First-principles data

Task: estimate the PBE+D3(BJ) result for a sheet of TaSnTe4 in P2/m (1 layer).
Answer: enthalpy of formation -0.06 eV/atom

Q: What does PBE+D3(BJ) give for Sb7AsS12 in Pm?
A: The Sb2S3–As2S3 mixing energy (Pnma endmembers as reference) is 5.268 meV atom⁻¹.

Q: What does r²SCAN give for the Mn_Al defect (site 1 of 2) in InGa3Al2N6 in Cm (16.7% Mn)?
A: The net spin magnetic moment per cell is 4 μB and the largest single-site spin moment (m_max) is 3.248 μB.

Q: What does LDA give for the neutral Vac_Ru defect (next to 4 Al and 4 Ru) in Ru3Al in Fm-3m (32-atom cell)?
A: The average DOS within approximately ±0.4 eV of the Fermi level is 1.151 states/eV per atom.

Q: What does LDA give for the (110) surface of MnZn in Pm-3m (6.2 Å film)?
A: The magnetic moment per atom is 1.60 μ_B/atom.

Q: What does r2SCAN+rVV10 give for the neutral Vac_O defect (3-fold site) in γ-HMnO2 (32-atom cell)?
A: The net spin magnetic moment per cell is 0.000 μB and the largest single-site spin moment (m_max) is 3.777 μB.

Q: What does PET-OMat-S (machine-learned potential) give for Ni2Pt6GeSi3 in Pm?
A: The θD from elastic constants is 210.0 K.

Q: What does rSCAN give for In2GaP3(010) surface in Imm2 (6.1 Å film)?
A: The IP is 5.31 eV.

Measurements on bulk WMoSe4 (alloy, P63/mmc) find a smallest direct gap of 1.56 eV (optical absorption at room temperature).
Task: estimate the r2SCAN+rVV10 result for a 2D sheet of WMoSe4 in Pmmn (2 layers).
Answer: calculated lowest direct band-gap energy E_dir 1.448 eV

In the lab, Cs2SnCl6 (Fm-3m) shows a volume of 30.97 Å³/atom (diffraction).
Q: What does PET-MAD-S 1.6 (machine-learned potential) give for vacancy-ordered double perovskite Cs2SnCl6?
A: The volume per atom is 31.9 Å3/atom.

Task: estimate the optB88-vdW result for Hf2ZrS3 in R32 (remark: doubtful: it includes the strain energy of another functional's geometry).
Answer: enthalpy of formation -1.81 eV/atom

Q: What does PBEsol give for the Zr_Ti defect in Be4TiV in F-43m (12.5% Zr)?
A: The a is 6.284 angstrom, the average distance from the dopant site to its 16 nearest neighbors is 2.680 angstrom and the atomic volume change ΔΩ/Ω0 is 1.333 %.